Calculated properties

In the lab, BiVO4 (C2/c) shows a quadrupole coupling of 4.97 MHz (for V, for ⁵¹V, by solid-state nuclear magnetic resonance, on a polycrystal).
Q: What does r²SCAN give for tetragonal scheelite bismuth vanadium tetraoxide?
A: The magnitude of CQ(V) is 5.32 MHz, the max. NQR freq. (V) is 1.14 MHz, the main component Vzz of the EFG tensor at O is -4.00 ×10²¹ V/m², the asymmetry parameter of the electric field gradient at O is 0.45, the magnitude of CQ(O) is 2.48 MHz and the max. NQR freq. (O) is 0.717 MHz.